First-principles data

DFT (PBE) gives ZrIr intermetallic in P6<sub>3</sub>/mmc, #194 a net moment of 0.0 μB per atom.
r2SCAN+rVV10 with independent particles and r2SCAN+rVV10's gap, at long wavelengths gives Bi<sub>2</sub>CdS<sub>4</sub> (bismuth cadmium sulfide) in C2/m, #12 (gap: own, wavelength: 589, thickness: 500) a long-wave refractive index by independent particles of 3.33 and a long-wave birefringence by independent particles of 0.214.
r2SCAN meta-GGA gives Fe5AlSi2 in R-3m a net moment of 0.0 μB per atom.
r2SCAN meta-GGA predicts that Sr<sub>2</sub>LaBiO<sub>6</sub> (strontium lanthanum bismuth oxide) in P2<sub>1</sub>/c, #14 has an energy of formation of -2.6 eV per atom.
r2SCAN meta-GGA gives Sc<sub>3</sub>InN<sub>4</sub> (scandium indium nitride) in Pm-3m, #221 a net moment of 0.0 μB per atom.
DFT (PBE) gives CaMnF5 in C2/c a density of 3.00 g/cm³, an energy above competing phases of -5 meV/atom and a cohesive energy of 4.74 eV/atom.
DFT (PBE) gives dirhodium phosphide in Fm-3m, #225 a volume of 14 Å³ per atom. Measurements on it find a volume of 13.85 Å³/atom (diffraction).
r2SCAN+U predicts that LiTiO2 in I41/a has a density of 3.80 g/cm³ and an energy above competing phases of 19 meV/atom. Experimentally, LiTiO2 (Fm-3m) has a density of 3.8 g/cm³ (powder, cubic, disordered Li and Ti).
r2SCAN meta-GGA predicts that Cu<sub>2</sub>ZnO<sub>4</sub> (copper zinc oxide) in Imma, #74 has a largest atomic moment of 0.99 μB, a magnetisation of 0.65 T, a size of the spin polarisation at Fermi level of 81 % and a lead of parallel spins over the best other order of 19 meV per magnetic atom.
PBEsol+DMFT at 600 K, paramagnetic gives Ca<sub>3</sub>ZnCoO<sub>6</sub> (calcium zinc cobalt oxide) in R-3c, #167 (double counting: following, kelvin: 600) a gap of the paramagnet by DMFT of 0.6 eV, a paramagnet's largest lasting local moment along one axis by DMFT of 1.0 μB and a largest instantaneous local moment along one axis by DMFT of 1.54 μB.
DFT (PBE) predicts that CaLa3Sb2Te3 in P63/mcm has a volume of 31 Å³ per atom.
r2SCAN meta-GGA predicts that BeHfO<sub>3</sub> (beryllium hafnium oxide) in R-3c, #167 has a shear modulus of 111 GPa and a Young's modulus of 285 GPa.
r2SCAN+rVV10 predicts that K<sub>2</sub>NiBr<sub>6</sub> (potassium nickel bromide) in P6<sub>3</sub>mc, #186 has a theoretical band gap of 0.5 eV.
DFT (PBE) gives Ni<sub>3</sub>Si<sub>5</sub>B in P3m1, #156 a net moment of 0.0 μB per atom.
HSE06 hybrid DFT gives BaLuO(BO<sub>3</sub>) in P-6, #174 a theoretical least direct gap of 5.34 eV.
r2SCANh predicts that lithium potassium molybdate in P6<sub>3</sub>, #173 has a theoretical band gap of 5.9 eV.
r2SCAN meta-GGA predicts that K2LiVO4 in I-4 has a volume of 15 Å³ per atom. Experimentally, K2LiVO4 (C2/m) has a volume of 15.24 Å³/atom (diffraction).
r2SCAN+rVV10 gives K<sub>2</sub>AgCoF<sub>6</sub> (potassium silver cobalt fluoride) in P2<sub>1</sub>/c, #14 a net moment of 0.0 μB per atom.
PBE+U gives SnVCl<sub>4</sub> (tin vanadium chloride) in I2<sub>1</sub>2<sub>1</sub>2<sub>1</sub>, #24 a lead of the best altermagnetic order over the best other of 0.0 meV per magnetic atom, a mean altermagnetic splitting of 0.078 eV and a largest altermagnetic splitting of 0.35 eV.
HSE06 hybrid DFT gives LiTiPdGa intermetallic in F-43m, #216 a theoretical least direct gap of 1.69 eV and a density of 6.82 g/cm³.
r2SCAN+rVV10 predicts that vanadium phosphorus triselenide in R-3, #148 has a density of 4.75 g/cm³, an energy above competing phases of -54 meV/atom and a cohesive energy of 3.92 eV/atom.
r2SCAN meta-GGA predicts that NiAl3 in Fm-3m has a volume of 14 Å³ per atom.
r2SCAN meta-GGA predicts that RbSc(CN<sub>2</sub>)<sub>2</sub> in R-3m, #166 has a volume of 15 Å³ per atom.
HSE06 hybrid DFT predicts that YRe<sub>3</sub>O<sub>12</sub> (yttrium rhenium oxide) in P6<sub>3</sub>/m, #176 has a volume of 17 Å³ per atom.